PET-MAD-S 1.6+D3(BJ) (machine-learned potential) gives HgMgSeTe (R3m) a volume per atom of 30.5 A^3/atom.
PET-OMAD-S (machine-learned potential) gives Ba$_3$ZrTi$_2$O$_9$ (Amm2) ((001) in-plane biaxial strain of -1%) an E(ε) − E(0) of 2.832 meV/atom and a direction-averaged in-plane stress σ$_{ip}$ (positive for tension) of -3.453 GPa.
PBEsol predicts that titania (TiO$_2$) (Fd$\bar{3}$m) has a frequency of the lowest Γ-point optical mode (negative values denote imaginary frequencies) of 39.21 cm⁻¹, a relative permittivity ε$_r$ (electronic contribution, averaged over directions) of 3.208, an orientationally averaged refractive index in the long-wavelength limit of 1.791 and a double refraction (n$_e$ − n$_o$) of 0.000. In experiments on TiO2 (anatase, I41/amd), the refractive index is 2.6 (at 589 nm, single listed index). In experiments on TiO2 (rutile, P42/mnm), the electronic permittivity is 7 and the size of the birefringence is 0.287 (at 589 nm).
PBE gives TaNbO$_5$ (Pmn2$_1$) (uniaxial strain ε = +1% along [001]) a lattice parameter a of 3.840 Å, a b of 3.943 Å, a length of lattice vector c of 13.20 Å, a ρ of 5.883 g/cm3, a mean nearest-neighbour distance of 1.888 Å and a shortest O nearest-neighbour distance of 1.798 Å.
PBEsol gives Ni$_3$Sn$_4$ (C2/m) ((001) in-plane biaxial strain of +1%) a lattice parameter a of 12.24 Å, a b of 4.074 Å, a length of lattice vector c of 5.147 Å, a ρ of 8.739 g/cm3, a mean nearest-neighbour distance of 2.575 Å and a shortest Ni nearest-neighbour distance of 2.532 Å. Measurements on Ni3Sn4 (C2/m) find a = 12.214, b = 4.06, c = 5.219 Å (diffraction, on the paper's own axes). Measurements on unstrained Ni3Sn4 (C2/m) find a density of 8.65 g/cm³ (298 K).
PBE+D4 predicts that hexagonal silver(I) oxide (P$\bar{3}$m1) (uniaxial strain ε = -2% along [11$\bar{2}$0]) has a volume per atom of 14.0 A^3/atom. As measured, unstrained Ag2O (Pn-3m) has a volume of 17.98 Å³/atom (diffraction).
PBEsol gives CoPd (P$\bar{6}$m2) (uniaxial [0001] strain of +1.5%, laterally clamped) a frequency of the lowest Γ-point optical mode (negative values denote imaginary frequencies) of 132.6 cm⁻¹.
PBEsol gives Zr3Al (Pm-3n) a volume per atom of 20.6 A^3/atom. As measured, Zr3Al (Pm-3m) has a volume of 21.18 Å³/atom (diffraction).